First-principles data

α-NiS [P63/mmc] was studied in GGA-PBEsol, where its speed of sound (longitudinal, polycrystalline) equals 5.670 km s⁻¹, its transverse sound velocity v$_{t}$ of the polycrystalline aggregate equals 1.960 km s⁻¹ and its θ$_{D}$ from elastic constants equals 284.0 K. In the lab, it shows a Debye temperature of 373 K (calorimetric, low-temperature heat capacity). Within PET-MAD-S 1.6 (machine-learned potential), SrYIr$_{4}$ [F-43m] is found to have a speed of sound (longitudinal, polycrystalline) of 4.115 km s⁻¹, a transverse sound velocity v$_{t}$ of the polycrystalline aggregate of 1.966 km s⁻¹ and a θ$_{D}$ from elastic constants of 249.3 K.